Simulation summary

According to DD-r2SCANH with spin-orbit coupling, cubic Rb2LiLaBr6 (space group Fm-3m) has an E_g^dir − E_g (DD-r2SCANH) of 0.00 eV. According to r2SCAN+rVV10, orthorhombic InSbS3 (space group Pnma) has an average volume per atom of 24 A^3/atom. According to r²SCAN, Mn2VO4 (space group Cmc21) has an average volume per atom of 10 A^3/atom. According to r²SCAN, tetragonal ThIrI (space group P4/nmm) has a theoretical density of 9.97 g/cm3, a decomposition energy (negative if stable) of 72 meV per atom, a cohesive energy per atom of 5.88 eV atom⁻¹ and a N(E_F) of 0.45 per eV per atom. At the r2SCAN+rVV10 level, Sc2CO (space group R-3m) shows an average volume per atom of 12 A^3/atom. At the r2SCAN+rVV10 level, monoclinic Li3Pd4In4 (space group Pm) shows a decomposition energy (negative if stable) of 31 meV per atom and a N(E_F) of 0.36 per eV per atom. At the r2SCAN+rVV10 level, monoclinic ordered Ba0.5Sr0.5S2 (space group C2) shows a heat of formation of -1.7 eV atom⁻¹. At the r2SCAN+U level, orthorhombic BaEr2NiO5 (space group Immm) (remark: 4f moments left out) shows a highest magnetic moment on any atom of 1.60 μB, a magnetisation μ_0M of 0.00 T and an energy of the lowest non-ferromagnetic order relative to the ferromagnetic state of -60 meV per magnetic atom. In the lab, BaEr2NiO5 (Immm) shows an ordered moment of 7.9 μB (for Er, 4 K, neutron powder diffraction). At the r2SCAN+U level, monoclinic BaVO3 (space group P21/m) shows a theoretical density of 5.09 g/cm3 and a decomposition energy (negative if stable) of 70 meV per atom. According to PET-OMat, harmonic, on a structure that the potential relaxed and DFT didn't, tetragonal Cs2UO4 (space group I4/mmm) has a lowest Γ-point optical phonon frequency from a machine-learned potential (negative if imaginary) of 61 cm⁻¹, a ML-potential frequency of the top Gamma-point phonon excluding the LO shift of 653 cm⁻¹, a phonon ω_min over cell-doubling q (ML potential, < 0 if imaginary) of 17 cm⁻¹, a largest imaginary phonon frequency from a machine-learning potential (given as negative, 0 if none) of 0 cm⁻¹, an upper limit of the phonon spectrum predicted by an ML potential of 727 cm⁻¹ and a MLIP-predicted mean phonon wavenumber of 222 cm⁻¹. According to r²SCAN, tetragonal K2AuBr4 (space group P4/mmm) has a net magnetic moment μ of 0.0 μB/atom. At the HSE06 level, CaCO3 (space group R32) shows a calculated VBM–CBM gap of 7.0 eV.